GGA-PBEsol gives the (100) surface of ScGeO in P4/nmm, No. 129 (9.2 Å thick film) a work function of 3.61 eV. HSE06+D3(BJ) gives the S_Te defect in ordered GaTe0.25Se0.75 in Pmn21, No. 31 (sublattice concentration 1/4) a calculated widest gap in the density of states around E_F of 1.669 eV and a calculated occupied-unoccupied gap of 1.669 eV. r²SCAN predicts that the (0001) surface of BaPb3 in R-3m (5.7 Å film) has a density of states N(E) averaged over approximately E_F ± 0.2 eV of 0.490 states/eV per atom. HSE predicts that Ba2MgF6 in I4/mmm, No. 139 has a cell parameter a of 4.043 Å, a lattice parameter c of 16.53 Å, a crystal density of 5.075 g cm⁻³, a nearest-neighbor distance averaged over all atoms of 2.245 Å and an average bond length from Ba to its 12 closest atoms of 2.911 Å. r2SCAN+SOC predicts that the Pt_In⁰ defect in Pt6AgIn in P4/mmm, No. 123 (32-site supercell) has a density of states N(E) averaged over approximately E_F ± 0.4 eV of 0.851 states/eV per atom. r2SCAN+D3(BJ) predicts that a 2D sheet of InBiS in C2/m, No. 12 (N = 5 layers) has an electron affinity χ of 3.99 eV. HSE gives the (100) surface of Zn5S2Te3 in I-4m2 (6.2 Å film) a VBM depth below vacuum of 5.63 eV. HSE gives the V_Se⁰ defect (site 2 of 3) in Cd4Hg3Se3Te4 in Cm, No. 8 (42-atom host supercell, chemical potentials taken from the elemental phases) (remark: doubtful: it includes the strain energy of another functional's geometry) a formation enthalpy of 2.28 eV. DFT-LDA gives the (100) surface of PtGeS in Pca21, No. 29 (5.9 Å thick film) an electron affinity χ of 4.97 eV. DFT-LDA gives CaAgCuSi2 in I-4m2, No. 119 (remark: doubtful: it includes the strain energy of another functional's geometry) a heat of formation of -0.38 eV atom⁻¹. GGA-PBEsol gives the (010) surface of Sc4FeBi in C2/c, No. 15 (12.4 Å thick film) a work function of 3.29 eV. HSE predicts that Li2RaGeTeSe3 in Cm, No. 8 has a calculated band gap of 2.00 eV. HSE predicts that the Sn_Y defect in M'-YTaO4 (sublattice concentration 1/4) (remark: doubtful: the run may have ended in a false, metastable or unconverged electronic or spin state) has a calculated widest gap in the density of states around E_F of 3.055 eV and a calculated occupied-unoccupied gap of 0.000 eV. In experiments on YTaO4 (P2/c), the optical gap is 5.1 eV (at an unstated temperature, from absorption and luminescence, on a powder). rVV10 predicts that a 2D sheet of ordered Hf0.25Zr0.75S2 in P2/m, No. 10 (N = 2 layers) has an electron affinity χ of 5.42 eV. HSE predicts that Li substituting for Mg in Ca2MgPt4Al3 in P-4m2 (1 in 4) has a density of states N(E) averaged over approximately E_F ± 0.4 eV of 0.319 states/eV per atom. GW (G0W0@r2SCAN) predicts that the Mo_Ti defect in ilmenite NiTiO3 (sublattice concentration 1/8) (remark: not the ground state; doubtful) has a calculated widest gap in the density of states around E_F of 1.474 eV and a calculated occupied-unoccupied gap of 0.913 eV. r2SCAN+D3(BJ) predicts that the V_S⁰ defect (site 7 of 10) in Zr2Sn2PtS10 in P3m1, No. 156 (45-atom host supercell, chemical potentials taken from the elemental phases) has a formation enthalpy of 1.98 eV. HSE gives the (110) surface of Sc3NiZn2 in P4/mmm, No. 123 (9.1 Å thick film) (remark: doubtful: it includes the strain energy of another functional's geometry) a surface energy per unit area of 1.40 J m-2. HISS gives a 2D sheet of WMoSe2Te2 a calculated widest gap in the density of states around E_F of 1.708 eV and a calculated occupied-unoccupied gap of 1.708 eV. GGA-PBEsol predicts that Al substituting for Zn in Sc4AgZn in P4/mmm (1 in 4) has a substitution energy E_sub of -0.19 eV. HSEsol predicts that the Fe_Ta defect (site 2 of 2) in 4Hb-TaSe2 (sublattice concentration 1/12) has a density of states N(E) averaged over approximately E_F ± 0.4 eV of 0.356 states/eV per atom. GGA-PBEsol gives a neutral As vacancy (site 2 of 5) in In8P3As5 in P3m1 (48-atom cell, from the pure elements) (remark: doubtful) a formation enthalpy of 2.13 eV. r²SCAN gives the (010) surface of BeZnTe2 in Pna21, No. 33 (16.5 Å thick film) an electron affinity χ of 3.07 eV. DFT-LDA predicts that the (11-20) surface of Nb2CuCS2 in P3m1, No. 156 (5.0 Å thick film) has a calculated band gap of 0.00 eV.